{"formula": "Ga2InN3", "sg": "P3m1", "xc": "HSEsol", "computed widest DOS gap near the Fermi level EF [eV]": 1.359, "computed gap between the highest occupied and lowest unoccupied levels [eV]": 1.359}
{"formula": "ordered AlAs0.75P0.25", "sg": "P-43m", "xc": "DFT (PBE)", "computed widest DOS gap near the Fermi level EF [eV]": 1.384, "computed gap between the highest occupied and lowest unoccupied levels [eV]": 1.384}
{"formula": "NbAlO4", "sg": "Pbcn", "case": "Sn substitutional on Al (Sn(Al)), 1 out of 8", "xc": "HSE06+D3(BJ)", "computed widest DOS gap near the Fermi level EF [eV]": 3.322, "computed gap between the highest occupied and lowest unoccupied levels [eV]": 0.813, "cell spin magnetic moment [μB]": 1, "max. atomic spin moment ms [μB]": 0.431}
{"formula": "Mg2SnSiN4", "sg": "I-4", "case": "neutral Mg-on-Si antisite, 40-atom cell", "xc": "HSE06 hybrid DFT", "computed widest DOS gap near the Fermi level EF [eV]": 2.421, "computed gap between the highest occupied and lowest unoccupied levels [eV]": 0.191, "cell spin magnetic moment [μB]": 2, "max. atomic spin moment ms [μB]": 0.289}
{"formula": "ZrTiPt2Sn2", "sg": "R3m", "case": "neutral Sn vacancy (4-fold site), 24-atom cell", "xc": "DFT (PBE)", "computed widest DOS gap near the Fermi level EF [eV]": 0.324, "computed gap between the highest occupied and lowest unoccupied levels [eV]": 0.000}
{"formula": "corundum-type In2O3", "sg": "R-3c", "case": "Zr substitutional on In (Zr(In)), 1 out of 12", "xc": "AM05", "computed widest DOS gap near the Fermi level EF [eV]": 1.250, "computed gap between the highest occupied and lowest unoccupied levels [eV]": 0.000, "observed": "undoped In2O3 (corundum type, R-3c): band gap 3.0 eV (approximate)"}
{"formula": "GaAl2As3", "sg": "Imm2", "case": "Si substituting for Al, 25% Si", "xc": "DFT (PBEsol)", "computed widest DOS gap near the Fermi level EF [eV]": 0.844, "computed gap between the highest occupied and lowest unoccupied levels [eV]": 0.000}
{"formula": "NbPb2ScO6", "sg": "Amm2", "xc": "DFT (PBE)", "computed widest DOS gap near the Fermi level EF [eV]": 2.523, "computed gap between the highest occupied and lowest unoccupied levels [eV]": 2.523, "observed": "NbPb2ScO6 (alloy, Pm-3m): band gap 3.2 eV (optical absorption edge)"}